Computed values

crystal	symmetry	case	theory	result	experiment
PbBiAuF8	I-4	-	G0W0 with spin-orbit coupling	calculated band gap 4.95 eV	-
LiCo2AlO4	Pmn21	-	r2SCAN+U	formation energy -2.12 eV per atom	-
antifluorite potassium oxide	-	-	r²SCAN	density 2.43 g/cm³; energy above competing phases -206 meV/atom; cohesive energy 2.68 eV/atom	density = 2.32 g/cm³ (cubic, 298 K), cohesive energy = 2.72 eV per atom (heats of formation)
tin selenohypodiphosphate	R-3	-	r2SCAN+rVV10	calculated least direct gap 1.42 eV	Sn2P2Se6 (Pc): band gap = 2.0 eV (77 K)
K2NaP	Cmcm	element: Na	PBEsol, harmonic	frequency of the lowest optical phonon at the zone's centre by PBEsol (negative if imaginary) 54 cm⁻¹; highest phonon at Γ without the LO shift by PBEsol 292 cm⁻¹; lowest phonon among the waves that double the cell (negative if imaginary) by PBEsol 37 cm⁻¹; most imaginary phonon (negative, or 0 if there is none) by PBEsol 0 cm⁻¹; top of the phonon spectrum by PBEsol 302 cm⁻¹; mean phonon frequency by PBEsol 118 cm⁻¹	-
Ti3Cr3BP2	P-62m	-	r²SCAN	magnetic moment 0.35 μB per atom	-
sinoite (disilicon dinitride oxide)	-	-	r2SCAN+D4	density 2.83 g/cm³; energy above competing phases -18 meV/atom	density = 2.84 g/cm³ (sinoite)
CsKCdSiS4	I-4	-	r²SCAN	magnetic moment 0.00 μB per atom	-
KSbCl2F2	C2/c	-	r2SCAN+rVV10	density 2.89 g/cm³; energy above competing phases 60 meV/atom; cohesive energy 3.46 eV/atom	-
Sr2PdH5	I4mm	-	r²SCAN	calculated band gap 0.00 eV	-
SrPd2Si2	P4/nmm	-	GGA-PBEsol	magnetic moment 0.00 μB per atom	-
sulvanite-type copper tantalum selenide	-	-	r2SCAN, of the electrons alone	refractive index 2.562; birefringence 0.000	-
(HF)4(ClF)	I4	-	BSE on r2SCAN	depth of the Cl K edge's first peak under the conduction band by the Bethe-Salpeter equation 8.8 eV	-
RbTlCl2	Amm2	-	r²SCAN	density 4.67 g/cm³; cohesive energy 3.05 eV/atom	-
YBiF6	Amm2	-	r²SCAN	hydrostatic piezoelectric coefficient 3.1 pC/N; least principal strain coefficient in a field along the polar axis -0.7 pC/N; largest piezoelectric shear coefficient 13.0 pC/N; largest coupling of a shear thickness vibration 1.7 %	-
ZrNi2Ge2	I4/mmm	-	GGA-PBE	magnetic moment 0.00 μB per atom	-
NbCu4Cd	F-43m	-	r²SCAN	density 9.24 g/cm³; cohesive energy 3.74 eV/atom; states at Fermi level 0.743 per eV per atom	-
CaIn2Sn	P4/mmm	wavelength: 499, thickness: 10	r2SCAN, for the best-conducting or the mean polarisation	energy of the lowest plasmon for the best-conducting or the mean polarisation 12.22 eV	-
RhI2Cl	Cmc21	-	r2SCAN+rVV10	magnetic moment 0.00 μB per atom	-
NaGaS2	C2/c	-	r²SCAN	density 2.99 g/cm³; energy above competing phases -30 meV/atom; cohesive energy 3.59 eV/atom	-
Ca3ErGa2	Pmc21	-	PBEsol, Reuss's bound at 300 K	Reuss bulk modulus at 300 K by PBEsol 31.4 GPa	-
FeRhO3	R-3	-	r2SCAN+U	density 6.57 g/cm³; energy above competing phases 45 meV/atom	-
strontium uranate	R-3m	-	r²SCAN	calculated band gap 2.30 eV	-
Cd9Te8Cl2	C2	-	r2SCAN+rVV10, averaged at 300 K	mean hole mass 1.64 mₑ	-